Formula  Symmetry  Case  experimental value  Method  Remark  Result
AsGa4N2P  P3m1  P3m1-ordered, unlike-pair fraction 10%  -  PBEsol  -  formation enthalpy -0.20 eV per atom
Al5CuRu4  P4/mmm  +3% axial strain in the [100] direction  -  LDA (VWN)  -  DOS near EF (about ±0.2 eV) 0.594 states/eV per atom
MgPb3SnTe5  R3m  -3% axial strain in the [11-20] direction  -  r2SCAN  -  mean atomic volume 32.9 Å³ per atom
PtRu4  Immm  -  -  MS-B86bl  -  DOS near EF (about ±0.2 eV) 0.819 states/eV per atom
RuTi  Imma  -  RuTi (Pm-3m): formation enthalpy = -154 kJ/mol (calorimetry)  optB86b-vdW  doubtful: it includes the strain energy of another functional's geometry  formation enthalpy -0.51 eV per atom
HKP  P1  +1.5% axial strain in the [100] direction  -  CAM-B3LYP  -  calculated min. direct gap 5.630 eV
Re3S2Se2Te2  P3m1  -  -  HSE06+D3(BJ)  -  calculated band gap 0.00 eV
tetragonal spinel O4V2Zn  -  external pressure of 2 GPa  O4V2Zn (Fd-3m) at ambient pressure: volume = 10.62 Å³/atom (diffraction)  PET-OMat-S (machine-learned potential)  -  mean atomic volume 11.1 Å³ per atom
As7In8Sb  P-4m2  -  -  SevenNet-0 (machine-learned potential)  -  mean atomic volume 30.5 Å³ per atom
Al10TiW  P312  (0001) plane strained biaxially by +1.5%, remaining dimensions unchanged  -  rVV10  doubtful  net magnetization 0.01 μ_B/atom
Ge8S3Se4Te  P4/mmm  -  -  PET-OMat-S (machine-learned potential)  -  softest optical mode frequency at q = 0 (negative if unstable) -136.3 cm^-1
Al3Mo2Nb4  P-3m1  -  -  r2SCAN  -  formation enthalpy -0.15 eV per atom